{"compound": "gold indium oxide Au2InO4", "space_group": "I41/a", "system": "using the Cu2InO4 cell parameters", "method": "PBEsol", "remark": "doubtful: the average over energy may be far from the value at the Fermi level itself, and can even change the other way", "average DOS within approximately ±0.4 eV of the Fermi level [states/eV per atom]": 0.409}
{"compound": "Sr3TiFe2O9", "space_group": "P4/mmm", "method": "r2SCAN", "volume [Å3/atom]": 11.5}
{"compound": "ruthenium zirconium niobium nitride RuZrNbN2", "space_group": "R3m", "method": "r2SCAN", "calculated bandgap energy [eV]": 0.00}
{"compound": "CeNi intermetallic", "space_group": "Cmcm", "method": "r2SCAN", "lattice parameter a [angstrom]": 3.531, "unit-cell parameter b [angstrom]": 10.89, "lattice parameter c [angstrom]": 4.173, "density [g/cm3]": 8.231, "mean NN distance [angstrom]": 2.758, "min. Ce–1NN distance [angstrom]": 2.796, "expt.": "a = 3.77, b = 10.46, c = 4.37 Å (295 K, on the paper's own axes)"}
{"compound": "rubidium lithium gold hydride Rb2LiAuH6", "space_group": "I4/mmm", "system": "+1% [100] uniaxial strain", "method": "HSE06", "calculated bandgap energy [eV]": 3.62}
{"compound": "FeNi9Cu2 intermetallic", "space_group": "P4/mmm", "method": "r2SCAN", "average DOS within approximately ±0.4 eV of the Fermi level [states/eV per atom]": 0.890, "spin polarization around the Fermi energy [%]": -62.31, "max. atomic spin moment ms [μB]": 3.082}
{"compound": "strontium calcium chloride Sr2CaCl6", "space_group": "Immm", "method": "r2SCAN+D3(BJ)", "remark": "doubtful", "direction-averaged hole mass mh (harmonic mean) [m₀]": 1.030}
{"compound": "iron lead germanide FePbGe", "space_group": "Pbcm", "method": "MACE-MPA-0 (machine-learned potential)", "volume [Å3/atom]": 18.8}
{"compound": "Hg2Cd3Se4Te", "space_group": "Imm2", "system": "biaxially strained by +2% in the (100) plane", "method": "MACE-MPA-0 (machine-learned potential)", "volume [Å3/atom]": 32.5}
{"compound": "calcium rhodium sulfide CaRh2S6", "space_group": "P-31m", "method": "PET-OMAD-S (machine-learned potential)", "remark": "without LO-TO splitting", "highest Γ-point phonon frequency [1/cm]": 344}
{"compound": "hafnium tungsten nitride Hf4WN4", "space_group": "I4/m", "system": "biaxially strained by +3.6% in the (100) plane", "method": "PBEsol", "average DOS within approximately ±0.2 eV of the Fermi level [states/eV per atom]": 0.213, "energy relative to the unstrained structure [meV atom⁻¹]": 48.80, "average in-plane stress (tensile positive) [GPa]": 16.84}
{"compound": "tantalum niobium nitride TaNbN2", "space_group": "P-3m1", "method": "PBEsol", "calculated bandgap energy [eV]": 0.00}
{"compound": "Ge2S2SeTe", "space_group": "Pm", "method": "LDA", "remark": "doubtful: it includes the strain energy of another functional's geometry", "formation energy per atom [eV atom⁻¹]": -0.17}
{"compound": "MgGa2GeN4", "space_group": "Pmm2", "method": "HSE06", "calculated min. direct gap [eV]": 2.346}
{"compound": "Ta2V3W intermetallic", "space_group": "R-3m", "system": "biaxially strained by +1% in the (11-20) plane", "method": "HISS+SOC", "calculated bandgap energy [eV]": 0.00}
{"compound": "potassium silver mercury sulfide KAgHgS2", "space_group": "C2/m", "system": "biaxially strained by -3% in the (010) plane", "method": "evGW@r2SCAN", "calculated bandgap energy [eV]": 1.23}
{"compound": "calcium strontium oxide CaSr4O5", "space_group": "C2/m", "method": "PET-MAD-S 1.6 (machine-learned potential)", "VRH shear modulus G [GPa]": 61.55, "Hill-averaged Young's modulus [GPa]": 151.0, "polycrystalline Poisson's ratio ν (Hill average)": 0.227, "longitudinal acoustic velocity (polycrystalline average) [km/s]": 6.075, "transverse elastic wave velocity in the polycrystal [km/s]": 3.612, "Debye characteristic temperature from elastic data [K]": 467.1}
{"compound": "C3H3IO2", "space_group": "Cmce", "method": "r2SCAN+rVV10", "remark": "doubtful", "direction-averaged hole mass mh (harmonic mean) [m₀]": 3.098}
{"compound": "MnAu9Cu2 intermetallic", "space_group": "P4/mmm", "system": "at a pressure of 5 GPa", "method": "PBEsol", "net spin moment [μB per atom]": 0.36}
{"compound": "potassium lithium scandium bromide K2LiScBr6", "space_group": "I4/m", "method": "PBEsol", "strong optical absorption onset E_onset at 10 μm⁻¹ [eV]": 3.342, "R at 589 nm [%]": 13.16, "real part of the complex refractive index at 589 nm": 2.139, "optical extinction coefficient at a wavelength of 589 nm": 0.000, "real part of the complex refractive index at 193 nm": 2.116, "optical extinction coefficient at a wavelength of 193 nm": 0.608}
{"compound": "Sn4Se5S", "space_group": "C2/m", "method": "r2SCAN", "average DOS within approximately ±0.2 eV of the Fermi level [states/eV per atom]": 0.299}
{"compound": "tungsten tantalum sulfide WTaS4", "space_group": "P-6m2", "method": "HSE06+D3(BJ)", "average DOS within approximately ±0.2 eV of the Fermi level [states/eV per atom]": 0.320}
{"compound": "PNO", "space_group": "Cc", "method": "WC", "average electron effective mass [m₀]": 1.13}
{"compound": "Zr4C2AsSe", "space_group": "P-6m2", "method": "r2SCAN+rVV10", "volume [Å3/atom]": 16.4}